Calculated properties

revTPSS run on Y₂IrCo (P4/mmm) finished: volume per atom = 19 Å³ per atom
PET-OMAD-S (machine-learned potential) run on Pb₄MgSe₄Te (R3m) finished: volume per atom = 28 Å³ per atom
DFT-PBEsol run on ordered Hf₀.₅Zr₀.₅Ag₂ (Immm) finished: volume per atom = 18 Å³ per atom
rVV10 run on C8H6N2S6 (P21/c), at 2 GPa finished: volume per atom = 12 Å³ per atom [observed: C8H6N2S6 (P21/c) at ambient pressure: volume = 13.60 Å³/atom (150 K, diffraction)]
PBEsol+D3 run on Ga₅P₂AsSb₂ (I-4m2) finished: volume per atom = 24 Å³ per atom
PET-MAD-S 1.6+D3(BJ) (machine-learned potential) run on CsLiSe (Cmcm) finished: volume per atom = 38 Å³ per atom
PET-MAD-S 1.6+D3(BJ) (machine-learned potential) run on Cs₄MgCdSi₂ (C2/m) finished: volume per atom = 40 Å³ per atom
DFT-HSE06 run on NiAu₇ (I4/mmm) finished: volume per atom = 17 Å³ per atom
rev-vdW-DF2 run on TaS₂ (R-3m), uniaxial [11-20] strain of -1% finished: volume per atom = 19 Å³ per atom [observed: unstrained TaS2 (Fmm2): volume = 35.06 Å³/atom (diffraction)]
PET-OMat-S (machine-learned potential) run on Ca₂GaO₃Br (P4/nmm), at p = 9 GPa finished: volume per atom = 14 Å³ per atom
DFT-PBEsol run on Fe₅Pt₄Ni (Pmmm), +2.4% (001) biaxial strain finished: volume per atom = 13 Å³ per atom
SevenNet-l3i5 (machine-learned potential) run on Ba₂PtCuZn₆ (Fm-3m) finished: volume per atom = 23 Å³ per atom
rVV10 run on C₄H₃Cl₂NS (P2₁/c), at p = 3 GPa finished: volume per atom = 12 Å³ per atom [observed: C4H3Cl2NS (P21/c) at ambient pressure: volume = 15.05 Å³/atom (293 K, diffraction)]
DFT-PBEsol run on Ti₃Pt₄Bi₄ (I-42m), +2% (100) biaxial strain finished: volume per atom = 23 Å³ per atom
DFT-PBEsol run on Hf2ZrPbO8 (P-42m) finished: volume per atom = 11 Å³ per atom
DFT-PBEsol run on Ga₂AlN₂P (P3m1) finished: volume per atom = 14 Å³ per atom
PET-OMat-S (machine-learned potential) run on In₂Cu₃ (R-3m) finished: volume per atom = 17 Å³ per atom
optB88-vdW run on Sr₆Pt₂Au (P-31m), -1.2% (0001) biaxial strain finished: volume per atom = 38 Å³ per atom
DFT-r2SCAN run on Zr₃Ir₂RhIn₃ (P-62m) finished: volume per atom = 19 Å³ per atom
PET-OMat-S+D3(BJ) (machine-learned potential) run on C₆H₁₄Te₅ (C2), at p = 3 GPa finished: volume per atom = 12 Å³ per atom
HSEsol run on Bi-IV, uniaxial [010] strain of -3% finished: volume per atom = 30 Å³ per atom [observed: unstrained Bi (R-3m): volume = 35.38 Å³/atom (diffraction)]
DFT-PBEsol run on Ni₃Ag₆InSb (Cm), uniaxial [010] strain of +0.5% finished: volume per atom = 16 Å³ per atom
DFT-r2SCAN run on NbS (P-6m2), +1.5% uniaxial strain along [1-100] finished: volume per atom = 16 Å³ per atom [observed: unstrained NbS (P-6m2): volume = 15.55 Å³/atom (diffraction)]
DFT-r2SCAN run on PdAuAg₂Sn₆ (P2), uniaxial [100] strain of -0.8% finished: volume per atom = 23 Å³ per atom